Simulation summary

| formula | symmetry | system | expt. | functional | remark | result |
|---|---|---|---|---|---|---|
| GaSbSe2Te | Cm | - | - | PBE+D3(BJ) | - | lattice constant a 18.76 Å; lattice constant b 3.947 Å; lattice constant c 6.916 Å; density 6.233 g/cm³; mean distance to the nearest neighbour 2.725 Å; β of the conventional cell 96.89 ° |
| Ti3O5 | C2/m | -1% biaxial strain in the (100) plane | unstrained Ti3O5 (C2/m): band gap = 0.3 eV (single crystal, 295 K, onset of optical conductivity from polarized reflectivity) | PBE | - | theoretical band gap 0.00 eV |
| ordered In1.5Ga0.5O3 | R3 | +2.4% biaxial strain in the (11-20) plane, other dimensions held | - | PBEsol | - | theoretical band gap 1.01 eV |
| rutile O2Sn | - | +3% uniaxial strain along [001] | - | LDA | - | energy relative to the unstrained cell 10.04 meV/atom; uniaxial stress, positive in tension 8.985 GPa |
| Co2NiGe6 | P-3m1 | on the lattice of Co2NiSi6 | - | MS2 | - | density of states within about 0.2 eV of the Fermi level 0.234 states/eV per atom |
| Co2FeNi | P4/mmm | +1% uniaxial strain along [100] | - | LDA | - | spin polarisation near the Fermi level -27.79 %; largest spin moment on one atom 2.390 μB; energy relative to the unstrained cell 0.534 meV/atom; uniaxial stress, positive in tension 1.737 GPa |
| CrPtO2 | C2/m | +1% biaxial strain in the (010) plane | - | PBEsol | doubtful: the average over energy may be far from the value at the Fermi level itself, and can even change the other way | density of states within about 0.4 eV of the Fermi level 0.195 states/eV per atom |
| AsBrW | - | 2D slab, +1% biaxial strain in its plane | - | BLYP | - | lowest optical phonon at the zone centre (negative if imaginary) 120.7 cm⁻¹ |
| AuCrTe2 | P-3m1 | +2% biaxial strain in the (11-20) plane | - | PBE | - | volume 24.2 Å³ per atom |
| O6Si5 | P2_1/c | - | - | rev-vdW-DF2 | - | formation energy -1.99 eV per atom |
| CoNbRu2 | P4/mmm | - | - | PBEsol | - | volume 13.4 Å³ per atom |
| NiPdPt2Si4 | Pm | - | - | revTPSS | doubtful: it includes the strain energy of another functional's geometry | formation energy -0.64 eV per atom |
| MoReS2Te2 | Imm2 | -1.5% biaxial strain in the (001) plane | - | PET-OMAD-S (machine-learned potential) | - | volume 21.1 Å³ per atom |
| O2Si | I4_1/amd | - | O2Si (P42/mnm): optical gap = 8.75 eV (single crystal, 290 K, optical absorption threshold) | rev-vdW-DF2 | - | theoretical smallest direct gap 6.446 eV |
| CCo2Te | Pmn2_1 | - | - | PBE | - | formation energy 0.27 eV per atom |
| AlO6Sr2Ta | P4/mmm | - | - | HSE06@PBE | - | theoretical band gap 2.96 eV |
| ordered Ga0.75In0.25N | I4/mmm | - | - | PET-OMAD-S (machine-learned potential) | - | volume 10.3 Å³ per atom |
| O2Sc2Se | I-4m2 | - | - | SevenNet-0 (machine-learned potential) | - | lowest optical phonon at the zone centre (negative if imaginary) 66.88 cm⁻¹ |
| ordered Mn5FeIn0.5Ga1.5 | Pm | - | - | PBE | - | formation energy 0.11 eV per atom |
| O5Ta2 | Pbam | +3.38% shear strain between [010] and [100] | - | PBE | - | mean electron effective mass 0.72 electron masses |
| B4 MgS | - | started as wurtzite | MgS (niningerite, Fm-3m): formation enthalpy = -348 kJ/mol (298.15 K) | MACE-MPA-0 (machine-learned potential) | - | formation energy -1.43 eV per atom |
| GeSiW | Pm | +1% biaxial strain in the (001) plane | - | PBE | - | lattice constant a 4.704 Å; lattice constant b 4.698 Å; lattice constant c 8.035 Å; density 10.64 g/cm³; mean distance to the nearest neighbour 2.639 Å; shortest distance from Ge to its first shell of neighbours 2.642 Å |
| Ag2Cu4NiPt | P4/mmm | - | - | r²SCAN | - | density of states within about 0.4 eV of the Fermi level 0.382 states/eV per atom |
| CsFeW2O8 | P-3c1 | - | - | PBE+U | - | formation energy -2.10 eV per atom |